First-principles data

Q: What does RPBE give for cubic KNa2Sb [Fm-3m, no. 225] (compare: mixture)?
A: The volume in RPBE is 31.34 Å³ per atom and the formation energy in RPBE is -0.416 eV per atom.

Task: estimate the RPBE result for monoclinic manganese dioxide [P2/m, no. 10] (compare: structure).
Answer: volume in RPBE 10.92 Å³ per atom, formation energy in RPBE -1.531 eV per atom and largest moment on an atom in RPBE 2.56 μB
Experiment gives MnO2 (P42/mnm) a volume of 9.25 Å³/atom (diffraction). Experiment gives MnO2 (pyrolusite, P42/mnm) a formation enthalpy of -1.798 eV/atom (298 K).

Task: estimate the RPBE result for orthorhombic BaLu2O5Zn [Pnma, no. 62] (compare: mixture).
Answer: volume in RPBE 14.10 Å³ per atom and formation energy in RPBE -2.640 eV per atom

Q: What does RPBE give for pseudobrookite ferric titanate (compare: mixture)?
A: The volume in RPBE is 11.92 Å³ per atom, the formation energy in RPBE is -1.783 eV per atom and the largest moment on an atom in RPBE is 3.55 μB.
Measurements on it find a volume of 11.32 Å³/atom (diffraction) and a formation enthalpy of -1753.5 kJ/mol (pseudobrookite, 298 K).

Task: estimate the RPBE result for rhombohedral CdLa3NaO6 [R-3c, no. 167] (compare: mixture).
Answer: volume in RPBE 15.94 Å³ per atom and formation energy in RPBE -2.489 eV per atom

Task: estimate the RPBE result for hexagonal Al4C4Si (compare: mixture).
Answer: volume in RPBE 11.60 Å³ per atom and formation energy in RPBE -0.037 eV per atom
In experiments on Al4C4Si (P63mc), the volume is 11.20 Å³/atom (298 K, diffraction).

Task: estimate the RPBE result for orthorhombic SSe2Zr [Pnma, no. 62] (compare: elements).
Answer: volume in RPBE 28.69 Å³ per atom and formation energy in RPBE -1.066 eV per atom

Task: estimate the RPBE result for orthorhombic B4Co5U2 [Fmmm, no. 69] (compare: mixture).
Answer: volume in RPBE 11.31 Å³ per atom, formation energy in RPBE -0.379 eV per atom and largest moment on an atom in RPBE 1.01 μB

Task: estimate the RPBE result for orthorhombic Pt2SiSn [Pmmn, no. 59] (compare: mixture).
Answer: volume in RPBE 18.76 Å³ per atom and formation energy in RPBE -0.571 eV per atom

Task: estimate the RPBE result for La(OH)3·5H2O [Cm] (compare: mixture).
Answer: volume in RPBE 10.82 Å³ per atom and formation energy in RPBE -1.199 eV per atom

Q: What does RPBE give for La(CN2)I [P21/m] (compare: mixture)?
A: The volume in RPBE is 26.67 Å³ per atom and the formation energy in RPBE is -0.889 eV per atom.

Task: estimate the RPBE result for monoclinic AcAuN [C2/m, no. 12] (compare: mixture).
Answer: volume in RPBE 23.42 Å³ per atom and formation energy in RPBE -0.646 eV per atom

Q: What does RPBE give for Ti5Ga3 [I4/mcm] (compare: elements)?
A: The volume in RPBE is 16.86 Å³ per atom, the formation energy in RPBE is -0.410 eV per atom and the largest moment on an atom in RPBE is 0.50 μB.
Experiment gives Ti5Ga3 (P63/mcm) a volume of 16.55 Å³/atom (diffraction).

Q: What does RPBE give for CeNiAl [P-62m] (compare: mixture)?
A: The volume in RPBE is 19.16 Å³ per atom and the formation energy in RPBE is -0.573 eV per atom.

Task: estimate the RPBE result for trigonal Ba2C6FeN6 [P-3, no. 147] (compare: mixture).
Answer: volume in RPBE 20.51 Å³ per atom and formation energy in RPBE -0.333 eV per atom

Q: What does RPBE give for hexagonal Ru3Si2Th [P6/mmm, no. 191] (compare: mixture)?
A: The volume in RPBE is 16.82 Å³ per atom and the formation energy in RPBE is -0.723 eV per atom.

Q: What does RPBE give for tetragonal NiSb4Tb2 [P-4m2, no. 115] (compare: elements) (remark: 4f levels left out)?
A: The volume in RPBE is 25.95 Å³ per atom and the formation energy in RPBE is -0.723 eV per atom.

Q: What does RPBE give for tetragonal KNi2P2 [I4/mmm, no. 139] (compare: structure)?
A: The volume in RPBE is 19.97 Å³ per atom and the formation energy in RPBE is -0.487 eV per atom.

Task: estimate the RPBE result for rhombohedral F6PdZr [R-3, no. 148] (compare: mixture).
Answer: volume in RPBE 19.35 Å³ per atom, formation energy in RPBE -2.679 eV per atom and largest moment on an atom in RPBE 1.43 μB

Q: What does RPBE give for AlCNb2 MAX phase [P6_3/mmc, no. 194] (compare: mixture)?
A: The volume in RPBE is 14.88 Å³ per atom and the formation energy in RPBE is -0.526 eV per atom.

Task: estimate the RPBE result for PbZrO3 [R3c] (compare: mixture).
Answer: volume in RPBE 15.48 Å³ per atom and formation energy in RPBE -2.323 eV per atom
Measurements on PbZrO3 (Pbam) find a volume of 14.27 Å³/atom (100 K, diffraction).

Task: estimate the RPBE result for kesterite Na2S4SnZn (compare: mixture).
Answer: volume in RPBE 26.82 Å³ per atom and formation energy in RPBE -0.819 eV per atom

Task: estimate the RPBE result for Y3Pd4Si4 [Immm] (compare: mixture).
Answer: volume in RPBE 18.41 Å³ per atom and formation energy in RPBE -0.924 eV per atom

Task: estimate the RPBE result for rhombohedral CuFe3O6 [R3, no. 146] (compare: mixture).
Answer: volume in RPBE 10.25 Å³ per atom, formation energy in RPBE -0.940 eV per atom and largest moment on an atom in RPBE 3.33 μB